Calculated properties

- trigonal Pb4Zn2SeTe5 (P3m1, no. 156): PET-OMat-S (machine-learned potential) E_form -0.34 eV atom⁻¹
- AlB2-type MnB2 (P6/mmm), +0.75% uniaxial strain along [1-100]: r²SCAN volume per atom 7.9 Å³/atom [expt.: unstrained MnB2 (P6/mmm): volume 7.93 Å³/atom (diffraction)]
- HfSH2 (R3m): r²SCAN (remark: without LO-TO splitting) maximum zone-center phonon frequency (no LO-TO splitting) 1469 cm-1
- orthorhombic Zr2TiPt3GeSi2 (Imm2, no. 44), [010], [001] shear strain component = +2.25%: r²SCAN static dielectric constant ε0 20.3
- orthorhombic KO2Cl (Cmcm, no. 63): r²SCAN volume per atom 17.8 Å³/atom [expt.: volume 18.07 Å³/atom (293 K, diffraction)]
- monoclinic Mg2SnGeO6 (C2/m, no. 12): rigid-ion Morse (force field) volume per atom 10.2 Å³/atom
- Ti7TaC4 (R3m): PBEsol B0 152 GPa
- cubic Lu2Si2O7 (Fd-3m, no. 227): DD-RSH-CAM calculated energy band gap 8.80 eV [expt.: Lu2Si2O7 (C2/m): optical gap 7.15 eV (10 K, exciton peak in synchrotron VUV luminescence excitation)]
- tetragonal yttrium scandium gallium nitride Y3Sc2GaN6 (P4/mmm, no. 123): PET-MAD-S 1.6 (machine-learned potential) C44 126.1 GPa, νH 0.194, longitudinal wave speed cL in a polycrystal 7.778 km/s, transverse acoustic velocity vT in polycrystalline form 4.791 km/s, Debye temperature from elastic wave velocities 670.0 K
- rhombohedral strontium copper silver arsenide Sr3CuAg2As3 (R32, no. 155), -1% equibiaxial strain in (10-10): r2SCAN+rVV10 volume per atom 23.6 Å³/atom
- cubic titanium manganese rhodium germanide TiMnRhGe (F-43m, no. 216), under biaxial strain of +1.6% in the (001) plane, other dimensions fixed: r²SCAN lowest zone-center optical phonon frequency (negative if imaginary) 198.6 cm-1
- cubic Ba2MnTeO6 (Fm-3m, no. 225), +0.75% equibiaxial strain in (001): MACE-MPA-0 (machine-learned potential) (remark: not the ground state; without LO-TO splitting) maximum zone-center phonon frequency (no LO-TO splitting) 662 cm-1
- cubic PdPt3Al8 intermetallic (Pm-3m, no. 221): r²SCAN volume per atom 17.1 Å³/atom
- TlAu2Sb (Pm): PBEsol B0 83 GPa
- orthorhombic Ta2ZrAsP2 (Amm2, no. 38): PBEsol B0 177 GPa
- MgZnIn4O8 (F-43m), -0.75% uniaxial strain along [111]: r²SCAN volume per atom 12.7 Å³/atom